Simulation summary

At the TASK level, LiBSiS₄ (I4̄, #82) shows a mean electron mass of 0.50 m_e.
At the r²SCAN level, KGaF₃ (P1̄, #2) shows a volume of 17 Å³/atom.
At the AM05 level, BaSr₂CaSe₄ (P2/m, #10) (-3% uniaxial strain along [100]) shows a calculated smallest direct gap of 1.867 eV.
At the PBEsol level, Ga₃PSb₂ (I4̄m2, #119) (remark: without LO-TO splitting) shows a top optical phonon of 315 cm-1.
According to PBEsol, SrAl2 (P6/mmm) (remark: without LO-TO splitting) has a top optical phonon of 337 cm-1.
According to r²SCAN, CsLiZnSe₂ (I4̄m2, #119) has a mean electron mass of 0.23 m_e.
At the PBEsol level, orthorhombic lead(II) bromide (at 2 GPa) shows a shear modulus (Hill average) of 11.52 GPa, a Young's modulus (Hill average) of 31.40 GPa, a Poisson's ratio (Hill average) of 0.363, a longitudinal speed of sound in a polycrystal of 2.708 km/s and a transverse speed of sound in a polycrystal of 1.257 km/s.
According to mBEEF, Ta3In (P4/mmm) (-1.2% biaxial strain in the (100) plane) has a density of states within about 0.2 eV of the Fermi level of 0.539 states/eV per atom, a mean Fermi velocity of 3.652 10⁵ m/s, an energy relative to the unstrained cell of 4.082 meV/atom and a mean in-plane stress, positive in tension of -2.778 GPa.
According to PBEsol, CsYSnCl₆ (P312, #149) (remark: without LO-TO splitting) has a top optical phonon of 252 cm-1.
According to r²SCAN, MgAl2O4 spinel (Fd-3m) (-1% uniaxial strain along [110]) has a volume of 9 Å³/atom. Measurements on unstrained MgAl2O4 (Fd-3m) find a volume of 9.45 Å³/atom (diffraction).
According to r2SCAN+rVV10, Zr₂S₃Te (P3m1, #156) has a density of states within about 0.2 eV of the Fermi level of 0.220 states/eV per atom, a shear modulus (Hill average) of 18.50 GPa, a Young's modulus (Hill average) of 46.67 GPa, an elastic constant C11 of 111.5 GPa, an elastic constant C12 of 25.18 GPa and an elastic constant C13 of 10.71 GPa.
At the PBEsol+DMFT level, MnV₂O₄ (Fd3̄m, #227) (remark: not the ground state) shows a largest lasting moment of a d shell in the paramagnet of 4.802 μB and a largest instantaneous moment of a d shell of 4.822 μB.
At the PBEsol+D3(BJ) level, BS (P-3m1) shows a lowest optical phonon at the zone centre (negative if imaginary) of 202.6 cm⁻¹.
According to MS2, TiSi (P4/mmm) (on the lattice of TiAl) (remark: doubtful) has a density of states within about 0.2 eV of the Fermi level of 0.492 states/eV per atom.
According to HSE06, BePbSb₂ (I4̄2d, #122) (-1% biaxial strain in the (100) plane) has a volume of 29 Å³/atom.
According to SCAN, CaYPd₄Zn₂ (P6̄m2, #187) has a calculated band gap of 0.0 eV.
At the HSE06 level, NaCaP (F4̄3m, #216) shows a calculated band gap of 2.6 eV.
At the PET-MAD-S 1.6 (machine-learned potential) level, HgInAlTe₄ (I4̄, #82) shows an elastic constant C44 of 23.26 GPa, a Poisson's ratio (Hill average) of 0.268, a longitudinal speed of sound in a polycrystal of 2.830 km/s, a transverse speed of sound in a polycrystal of 1.593 km/s and an elastic Debye temperature of 161.5 K.
At the HSE06 level, tetragonal silver indium selenide (-3% uniaxial strain along [110]) shows a calculated band gap of 1.0 eV. In the lab, unstrained AgInSe2 (I-42d) shows a band gap of 1.2 eV.
At the WC level, RuAu₃ (P6̄m2, #187) shows a net moment of 0.3 μB/atom.
According to rVV10, KGaSSe (R3m) (remark: without LO-TO splitting) has a top optical phonon of 291 cm-1.
According to MS2, Ca₂SnS₃ (P3̄m1, #164) (remark: doubtful: it includes the strain energy of another functional's geometry) has an energy of formation of -1.7 eV/atom.
According to MACE-MPA-0 (machine-learned potential), Pb₂GaNbO₆ (P4/mmm, #123) has a lowest optical phonon at the zone centre (negative if imaginary) of -131.0 cm⁻¹.
At the rVV10 level, BaZnAsI (R3̄m, #166) shows an energy of formation of -1.1 eV/atom.